compound	symmetry	case	theory	remark	result	measured
ordered Mg0.75Zn0.25S	Cmmm	neutral S monovacancy (next to 4 Mg and 2 Zn), 32-atom simulation cell	PBE	-	calculated largest eigenvalue gap in the neighborhood of the Fermi level 1.151 eV; calculated E_gap (HOMO-LUMO) 1.151 eV	-
theta-aluminium oxide	-	neutral O self-interstitial, 30-atom simulation cell	PBE+D3(BJ)	-	calculated largest eigenvalue gap in the neighborhood of the Fermi level 3.626 eV; calculated E_gap (HOMO-LUMO) 3.626 eV	undoped Al2O3 (θ, C2/m): band gap 7.4 eV
Hf3S5Te	-	neutral Hf monovacancy (6-fold site) in a sheet, 27-atom simulation cell	HSE06	-	calculated largest eigenvalue gap in the neighborhood of the Fermi level 1.544 eV; calculated E_gap (HOMO-LUMO) 1.544 eV	-
caesium aluminate	Fd-3m	-	PW91	-	calculated largest eigenvalue gap in the neighborhood of the Fermi level 4.287 eV; calculated E_gap (HOMO-LUMO) 4.287 eV	-
ordered Mg0.5Cd0.5Se	R3m	-	PBE+D3	-	calculated largest eigenvalue gap in the neighborhood of the Fermi level 1.329 eV; calculated E_gap (HOMO-LUMO) 1.329 eV	-
wurtzite zinc monoselenide	P6_3mc	(0001) biaxial strain, ε∥ = +2%	HSE06	-	calculated largest eigenvalue gap in the neighborhood of the Fermi level 2.177 eV; calculated E_gap (HOMO-LUMO) 2.177 eV	unstrained ZnSe (wurtzite, P63mc): band gap 2.83 eV (300 K)
MgZn2O3	I-4m2	-	PBEsol	-	calculated largest eigenvalue gap in the neighborhood of the Fermi level 1.373 eV; calculated E_gap (HOMO-LUMO) 1.373 eV	MgZn2O3 (alloy, P63mc): band gap 3.99 eV (film, optical transmission)
Sn3SiO8	Cmmm	N substituting for O (next to 1 Si and 2 Sn), 1 in 16	HSEsol	-	calculated largest eigenvalue gap in the neighborhood of the Fermi level 3.043 eV; calculated E_gap (HOMO-LUMO) 3.043 eV; cell spin magnetic moment 1 μ_B; largest atomic spin magnetic moment 0.626 μ_B	-
InAl3P4	I-42m	neutral In-on-Al antisite (site 1 of 2), 32-atom cell	PBEsol	-	calculated largest eigenvalue gap in the neighborhood of the Fermi level 1.546 eV; calculated E_gap (HOMO-LUMO) 1.546 eV	-
ordered Ge0.5Si0.5O2	C2	-	HSE06@PBE	-	calculated largest eigenvalue gap in the neighborhood of the Fermi level 5.752 eV; calculated E_gap (HOMO-LUMO) 5.752 eV	-
AlS	-	Cd substituting for Al in a sheet, 1 in 18	HSE06	-	calculated largest eigenvalue gap in the neighborhood of the Fermi level 1.517 eV; calculated E_gap (HOMO-LUMO) 1.378 eV; largest atomic spin magnetic moment 0.116 μ_B	-
Zn2SnSiO6	R3	-	HSE06+D3(BJ)-ATM	-	calculated largest eigenvalue gap in the neighborhood of the Fermi level 4.314 eV; calculated E_gap (HOMO-LUMO) 4.314 eV	-
Cu2ZnHfS4	I-4	-	PBEsol	-	calculated largest eigenvalue gap in the neighborhood of the Fermi level 1.282 eV; calculated E_gap (HOMO-LUMO) 1.282 eV	-
SiH	P-3m1	-	r2SCAN+D3(BJ)	-	calculated largest eigenvalue gap in the neighborhood of the Fermi level 2.264 eV; calculated E_gap (HOMO-LUMO) 2.264 eV	-
Ge3Si3N8	C2	O substituting for N (site 1 of 4), 6.25% O	HSE06@PBE	doubtful	calculated largest eigenvalue gap in the neighborhood of the Fermi level 1.418 eV; cell spin magnetic moment 0.990 μ_B	-
WSSe	P-6m2	neutral Se monovacancy, 24-atom simulation cell	PBE	-	calculated largest eigenvalue gap in the neighborhood of the Fermi level 0.740 eV; calculated E_gap (HOMO-LUMO) 0.740 eV	WSSe (P3m1): optical gap 1.9 eV (film, 1 layer, 0 K, photoluminescence)
Pb7S6Se	C2/m	-	PBE	-	calculated largest eigenvalue gap in the neighborhood of the Fermi level 0.479 eV; calculated E_gap (HOMO-LUMO) 0.479 eV	-
CaMgTe2	P3m1	neutral Ca monovacancy, 36-atom simulation cell, +1.2% equibiaxial strain parallel to (0001)	HSE06@PBE	doubtful	calculated largest eigenvalue gap in the neighborhood of the Fermi level 1.353 eV	-
In2GaAlN4	I-4	Si substituting for Ga, 1 in 4	PBE	doubtful	calculated largest eigenvalue gap in the neighborhood of the Fermi level 0.928 eV	-
ordered W0.5Mo0.5S0.5Te1.5	P3m1	-	rev-vdW-DF2	-	calculated largest eigenvalue gap in the neighborhood of the Fermi level 0.232 eV; calculated E_gap (HOMO-LUMO) 0.232 eV	-
ordered Sn0.5Si2.5N4	Pm	N-site O (site 4 of 8), doped with 6.25% oxygen	HSEsol	-	calculated largest eigenvalue gap in the neighborhood of the Fermi level 2.001 eV; calculated E_gap (HOMO-LUMO) 1.026 eV; cell spin magnetic moment 0.981 μ_B; largest atomic spin magnetic moment 0.289 μ_B	-
rosiaite-type strontium metaantimonate	-	neutral Sb monovacancy, 27-atom simulation cell	PBE	-	calculated largest eigenvalue gap in the neighborhood of the Fermi level 2.021 eV; calculated E_gap (HOMO-LUMO) 0.400 eV	undoped SrSb2O6 (P-31m): band gap 5.0 eV (powder, optical)
CuSnF6	P-1	Sn-site Pb, 1 out of 4	LDA+U	doubtful	calculated largest eigenvalue gap in the neighborhood of the Fermi level 1.849 eV	-
rock-salt calcium monosulfide	-	S-site P, doped with 6.25% phosphorus	PBEsol	-	calculated largest eigenvalue gap in the neighborhood of the Fermi level 1.702 eV; calculated E_gap (HOMO-LUMO) 0.000 eV	undoped CaS (NaCl type, Fm-3m): band gap 4.43 eV (single crystal, 2 K, indirect, X conduction band to Γ valence band)